Calculations on the (110) surface of NbW4 [I4/mmm] (9.0 Å film) with MACE-MPA-0 (machine-learned potential) yield a surface formation energy of 3.1 J/m^2.
With DFT-LDA, we obtain for the (0 1 0) facet of HfTiGe<sub>2</sub> [Amm2, #38] (3.8 Å film) a DOS within ~0.2 eV of E<sub>F</sub> of 1.303 states/eV per atom.
Calculations on the (001) surface of ZrTiO4 [P2/c] (10.2 Å film) with hybrid DFT (HSE06) yield a computed minimum direct band gap of 3.887 eV. In experiments on bulk ZrTiO4 (alloy, Pbcn), the band gap is 3.65 eV (diffuse reflectance at room temperature).
With hybrid DFT (HSE06), we obtain for a neutral O vacancy (V<sub>O</sub>) (site 1 of 3) in Al<sub>2</sub>O<sub>3</sub> [R3m, #160] (35-atom cell) a computed largest eigenvalue gap in the neighborhood of the Fermi level of 4.637 eV and a computed gap between the highest occupied and lowest unoccupied levels of 4.637 eV. In the lab, undoped Al2O3 (phase not stated) shows a band gap of 8.7 eV.
Calculations on the (10-10) facet of In<sub>3</sub>AlGa<sub>2</sub>P<sub>3</sub>As<sub>3</sub> [P31m, #157] (6.2 Å film) with DFT (r2SCAN) (remark: doubtful: the step to a band edge, which was taken from another method's bands, may not hold here) yield an IP of 5.6 eV.
With DFT (PBE), we obtain for the (11-20) surface of Li2ClBr [P3m1] (8.0 Å film) an IP of 7.2 eV.
Calculations on Co-site Ni (Ni<sub>Co</sub>) (6-fold site) in Co<sub>3</sub>O<sub>4</sub> [I4<sub>1</sub>/amd, #141] (1 in 12) with SCAN yield a largest single-site spin moment (m<sub>max</sub>) of 2.601 μB.
Calculations on the (010) surface of Nb2WCN2 [Amm2] (17.7 Å film) with DFT (PBEsol) yield a DOS within ~0.2 eV of E<sub>F</sub> of 0.283 states/eV per atom.
With DFT (PBEsol), we obtain for the (0 0 1) facet of TiPtSi [Pnma, #62] (18.3 Å film) a work function φ of 4.3 eV.
With PBEsol+D3, we obtain for the (11-20) facet of GaAlNAs [P3m1, #156] (5.3 Å film) an IP of 5.1 eV.
With DFT-LDA, we obtain for the (0 1 0) facet of oP10-CrB<sub>4</sub> (8.2 Å film) a DOS within ~0.2 eV of E<sub>F</sub> of 0.338 states/eV per atom.
Calculations on Zr<sub>4</sub>Si<sub>5</sub>Ge<sub>3</sub> [Cm, #8] with DFT (r2SCAN) (remark: doubtful: it includes the strain energy of another functional's geometry) yield a ΔH<sub>f</sub> of -0.6 eV/atom.
Calculations on the (100) surface of FeNiB2 [Pmn21] (6.1 Å film) with DFT (PBEsol) (remark: doubtful) yield a surface formation energy of 3.4 J/m^2.
Calculations on a 2D slab of In<sub>2</sub>SeS [R3m, #160] (1 layer) with HSE06@PBE yield a computed minimum direct band gap of 2.591 eV.
Calculations on a 2D slab of TiSn<sub>2</sub>S<sub>6</sub> [C2/m, #12] (1 layer) with r2SCAN+D3(BJ) yield an EA of 5.8 eV.
With DFT (PBE), we obtain for KLiHfN2 [P-4m2] an average volume per atom of 18 Å³/atom.
Calculations on PtNi<sub>4</sub> [C2/m, #12] with DFT (PBE) yield an a of 4.524 Å, a unit-cell edge length b of 2.613 Å, a cell parameter along the c axis of 10.40 Å, a mass density of 11.73 g/cc, a mean nearest-neighbour distance of 2.499 Å and a mean nearest-neighbour (NN) distance of platinum for a coordination number of 12 of 2.642 Å.
Calculations on the (1 1 0) facet of α-SnS [Pnma, #62] (5.7 Å film) with DFT-LDA yield an EA of 4.6 eV. Experimentally, SnS (Pnma) has an electron affinity of 3.65 eV (single crystal, 300 K, XPS and IPES).
With PBE+U, we obtain for ZrHf<sub>3</sub>O<sub>8</sub> [C222, #21] an electron effective mass of 0.64 m_e.
With DFT (PBEsol), we obtain for the (1 1 0) facet of α-Fe (16.0 Å film) (remark: doubtful: it includes the strain energy of another functional's geometry) a surface formation energy of 2.9 J/m^2. Experimentally, Fe (Im-3m) has a mean surface energy of 1.95 J/m² (in ultra high vacuum or helium).
Calculations on W<sub>3</sub>Au<sub>5</sub> [Im-3m, #229] with DFT (PBE) (remark: doubtful: the cell is unstable against strain in DFT) yield a C<sub>11</sub> of 175.4 GPa, a C<sub>12</sub> of 222.3 GPa and a C<sub>44</sub> of 97.80 GPa.
With MACE-MPA-0 (machine-learned potential), we obtain for the (11-20) facet of Zn<sub>2</sub>STe [R3m, #160] (6.1 Å film) a surface formation energy of 0.2 J/m^2.
Calculations on LiLa2FeO6 [R-3] with DFT (r2SCAN) yield a largest single-site spin moment (m<sub>max</sub>) of 2.545 μB.
Calculations on a sheet of CoNiBr4 [C2/m] (2 layers) with DFT (PBEsol) yield an EA of 5.7 eV.
Calculations on silver subfluoride (Ag2F) [P-3m1] with r2SCAN+D3(BJ) (remark: doubtful: it includes the strain energy of another functional's geometry) yield a ΔH<sub>f</sub> of -0.8 eV/atom. As measured, it has a formation enthalpy of -211 kJ/mol (298.15 K).
With DFT (r2SCAN), we obtain for the (1 1 0) facet of zinc blende SiGe (15.7 Å film, hydrogen-capped) an IP of 4.5 eV.
Calculations on a neutral Se vacancy (V<sub>Se</sub>) (site 3 of 3) in W<sub>2</sub>SSe<sub>3</sub> [P3m1, #156] (24-atom cell) with GFN1-xTB (tight binding) yield a computed largest eigenvalue gap in the neighborhood of the Fermi level of 0.295 eV and a computed gap between the highest occupied and lowest unoccupied levels of 0.295 eV.
With PET-OMat-S (machine-learned potential), we obtain for TaNb<sub>2</sub>CN<sub>2</sub> [Immm, #71] an average volume per atom of 11 Å³/atom.
Calculations on LuAsS4 [I41/amd] with DFT (PBEsol) yield a ΔH<sub>f</sub> of -0.8 eV/atom.
Calculations on In<sub>2</sub>GaSe<sub>3</sub> [P1, #1] with PBE+D3(BJ) yield a bulk elastic modulus of 28 GPa.
With DFT (PBEsol), we obtain for the (010) surface of Ga3As2Sb [Cc] (3.6 Å film) an EA of 3.7 eV.
Calculations on a sheet of Bi3Sb3SeS2Te6 with DFT-LDA (remark: doubtful) yield an IP of 5.1 eV.